Computed values

Co₄SiGe [P4/mmm, No. 123] / PET-OMat-S (machine-learned potential) / highest phonon frequency at q = 0 for the cell used in the calculation: 405.3 cm-1 / energy relative to the composition-weighted average of Co₂Si and Co₂Ge in their Fm-3m forms: 2.091 meV per atom
AsTaO₄ [I4₁/a, No. 88] / r²SCAN+D3(BJ) (remark: doubtful: it includes the strain energy of another functional's geometry) / formation energy per atom: -2.01 eV atom⁻¹
GaAl₃As₂P₂ [P3m1, No. 156] / DFT-r2SCAN / lowest ω_opt(Γ) (< 0 if imaginary): 58.80 cm-1
RhSn₂ [I4/mcm, No. 140], +2% (001) biaxial strain / DFT-r2SCAN / cell volume per atom: 20.2 Å³ per atom [experiment: unstrained RhSn2 (I4/mcm): volume = 19.37 Å³/atom (diffraction)]
MgAu₂F₈ [C2/m, No. 12], -4.5% (001) biaxial strain / HSE06+D3(BJ) / cell volume per atom: 13.0 Å³ per atom [experiment: unstrained MgAu2F8 (P21/c): volume = 14.02 Å³/atom (diffraction)]
TiVSn₂O₈ [Immm, No. 71] / PBEsol+SOC (remark: doubtful: it includes the strain energy of another functional's geometry) / energy relative to the composition-weighted average of VSnO₄ and TiSnO₄ in their Cmmm forms: 5.898 meV per atom
Hf4AgSnN2 [P-6m2] / PET-OMat-S (machine-learned potential) / cell volume per atom: 16.5 Å³ per atom
Cd₂HgZnS₄ [Pmm2, No. 25] / DFT-r2SCAN / lowest ω_opt(Γ) (< 0 if imaginary): 28.83 cm-1
CuAg₂Sn [I4/mmm, No. 139] / DFT (LDA) / electronic DOS in a window of about ±0.2 eV centered on the Fermi energy: 0.268 states/eV per atom
Li₂ReBr₄Cl₂ [P-1, No. 2] / DFT-PBEsol (remark: not the ground state; doubtful) / directionally averaged hole effective mass (harmonic mean): 1.833 m0
MoSi2-type Au2Al [I4/mmm], +3% biaxial strain in the (110) plane, other dimensions held / r²SCAN+SOC / electronic DOS in a window of about ±0.2 eV centered on the Fermi energy: 0.231 states/eV per atom / average band velocity magnitude at EF: 11.91 10⁵ m/s / E(ε) − E(0): 28.20 meV per atom / average in-plane normal stress (+ tensile, − compressive): 8.286 GPa
ZnCN₂ [R-3m, No. 166] / PET-OMat-S (machine-learned potential) / lowest ω_opt(Γ) (< 0 if imaginary): 154.5 cm-1
FeN₄ [P-1, No. 2], -1% (001) biaxial strain / PET-OMat-S (machine-learned potential) (remark: without LO-TO splitting) / highest-frequency Γ mode without LO–TO splitting: 1133 cm-1
CaInP [P3m1, No. 156] / PET-OMat-S (machine-learned potential) (remark: without LO-TO splitting) / highest-frequency Γ mode without LO–TO splitting: 245 cm-1
Cu₄Zn₂Si₂SeS₇ [Pm, No. 6] / DFT-r2SCAN / cell volume per atom: 18.3 Å³ per atom
Cu₂TiS₃ [C2/m, No. 12] / DFT-PBEsol / lowest ω_opt(Γ) (< 0 if imaginary): 51.71 cm-1 / directionally averaged lattice thermal conductivity κL at room temperature: 1.859 W/m·K / directionally averaged lattice thermal conductivity at room temperature without isotope scattering: 1.866 W/m·K
CoPdNi₄ [P3m1, No. 156], +2.4% strain along the [11-20] axis, no transverse cell relaxation / EAM (force field) / E(ε) − E(0): 5.156 meV per atom / axial stress under uniaxial loading (tensile positive): 5.494 GPa
MoNi₃ [P6₃/mmc, No. 194] / WC (remark: doubtful: it includes the strain energy of another functional's geometry) / total energy with respect to the I4/mmm structure: 33.40 meV per atom
1T-ZrSe2 [P-3m1] / r²SCAN+D3(BJ) / calculated lowest direct band-gap energy E_dir: 1.337 eV [experiment: smallest direct gap = 1.61 eV]
RaSnF₆ [R-3, No. 148], under an applied pressure of 6 GPa / DFT-PBEsol / lowest ω_opt(Γ) (< 0 if imaginary): 104.2 cm-1 / direction-averaged optical dielectric constant: 2.627 / n∞ (orientational average): 1.621 / ne − no: 0.033
Sr2P [R-3m] / rev-vdW-DF2 / cell volume per atom: 41.6 Å³ per atom
ZnAlAsS [R3m, No. 160], +3% equibiaxial strain in (10-10), other strain components zero / DFT-r2SCAN (remark: without LO-TO splitting) / highest-frequency Γ mode without LO–TO splitting: 375 cm-1
WRu₂Zn [P4/mmm, No. 123] / DFT-PBEsol (remark: without LO-TO splitting) / highest-frequency Γ mode without LO–TO splitting: 221 cm-1
Tl₂HSBr [P2₁/m, No. 11] / DFT (LDA) / formation energy per atom: -0.62 eV atom⁻¹